crystal; symmetry; system; theory; remark; result; lab value
tetragonal RbTl2NbSe4; No. 121; at a pressure of 2 GPa; HSE06; -; volume 31 Å³/atom; -
tetragonal Cd2SnSiAs4; No. 82; -; HSEsol+SOC; -; calculated smallest direct gap 0.660 eV; -
hexagonal Mg2CaBN3; No. 194; (0001)-plane biaxial strain: -1.5%; PBEsol; -; lowest optical phonon at the zone centre (negative if imaginary) 45.78 cm⁻¹; -
orthorhombic Mg5S3SeTe; No. 44; at a pressure of 0.5 GPa; PBEsol; without LO-TO splitting; highest zone-center phonon frequency 374 cm-1; -
monoclinic lanthanum niobate; -; -; PBEsol; -; formation energy -3.2 eV/atom; -
Heusler Ru2MnGa; -; -; PBEsol; not the ground state; volume 13 Å³/atom; -
FeSi2; P4/mmm; -; LDA; -; volume 12 Å³/atom; volume 12.88 Å³/atom (diffraction)
hexagonal ReTe2 (rhenium ditelluride); No. 194; -; LDA; without LO-TO splitting; highest zone-center phonon frequency 218 cm-1; -
rhombohedral V2AlC (vanadium aluminum carbide); No. 166; -; HSE06; -; volume 12 Å³/atom; -
Al4P3As; I-42m; -; HLE16; -; mean electron effective mass 0.39 m_e; -
tetragonal CsRbCaF4; No. 107; -; r2SCAN; without LO-TO splitting; highest zone-center phonon frequency 415 cm-1; -
rhombohedral CsClF6; No. 148; -; PBE0-1/3; -; calculated smallest direct gap 6.261 eV; -
Ta2MoSi6; C222; -; PBEsol; -; "density of states within about 0.2 eV of the Fermi level 0.322 states/eV per atom; shear modulus (Hill average) 153.4 GPa; Young's modulus (Hill average) 367.8 GPa; Poisson's ratio (Hill average) 0.199; longitudinal speed of sound in a polycrystal 7.018 km/s; transverse speed of sound in a polycrystal 4.304 km/s"; -
tetragonal Ti2MoPt; No. 123; -; HISS; -; calculated band gap 0.0 eV; -
BSi2Sb; I-42d; -; PET-OMAD-S (machine-learned potential); -; volume 18 Å³/atom; -
Li2PbGeS4; I-42m; -; vdW-DF3-opt2; -; volume 21 Å³/atom; -
PdCoO2 delafossite; -; -; PET-OMAD-S (machine-learned potential); -; volume 10 Å³/atom; -
tetragonal Ba3Bi2O5Se; No. 123; -; r2SCAN; -; volume 21 Å³/atom; -
W2AlC; P63/mmc; -2.25% biaxial strain in the (10-10) plane, other dimensions held; PBEsol; without LO-TO splitting; highest zone-center phonon frequency 746 cm-1; -
Cd4Zn2Se2Te3S; P1; +2% biaxial strain in the (100) plane; Stillinger-Weber (force field); without LO-TO splitting; highest zone-center phonon frequency 386 cm-1; -
Zr4SeS3; I4mm; -; RPA@r2SCAN; -; formation energy -1.6 eV/atom; -
Ti2Pt2GeSi; R3m; -0.75% uniaxial strain along [0001]; SevenNet-0 (machine-learned potential); -; "energy relative to the unstrained cell 0.197 meV/atom; uniaxial stress, positive in tension -0.413 GPa"; -
hexagonal Y2ZnAl3; No. 194; -; LDA; -; density of states within about 0.4 eV of the Fermi level 0.619 states/eV per atom; -
tetragonal Rb3CdH5; No. 140; in the Cs3CdH5 lattice; HSE06; -; calculated band gap 4.2 eV; -
orthorhombic CoGe2 (cobalt digermanide); No. 64; (001)-plane biaxial strain: +0.75%; WC; -; density of states within about 0.4 eV of the Fermi level 0.464 states/eV per atom; -
monoclinic LiNb3O8 (lithium triniobate); No. 8; -; HSE06; -; calculated smallest direct gap 3.880 eV; LiNb3O8 (P21/c): band gap 3.76 eV (powder, diffuse reflectance)
tetragonal SrRuGa; No. 129; -; PBEsol+DMFT; -; "largest lasting moment of a d shell in the paramagnet 0.113 μB; largest instantaneous moment of a d shell 1.401 μB; mass enhancement of the quasiparticles 1.117"; -
tetragonal LaCoNiAs2; No. 119; -; MACE-MPA-0 (machine-learned potential); -; "elastic constant C44 51.15 GPa; Poisson's ratio (Hill average) 0.306; longitudinal speed of sound in a polycrystal 4.533 km/s; transverse speed of sound in a polycrystal 2.398 km/s; elastic Debye temperature 308.5 K"; -
tetragonal BaYSe2F; No. 123; -; r2SCAN; -; mean electron effective mass 0.35 m_e; -
Cd4Zn2Se2TeS3; P1; -; HSE06; -; formation energy -0.8 eV/atom; -
Hg2Cd4S3Se3; P3m1; -; SOGGA; -; formation energy -0.4 eV/atom; -
K2Li2ZrTe4; C222; -; PBEsol; -; mean electron effective mass 0.96 m_e; -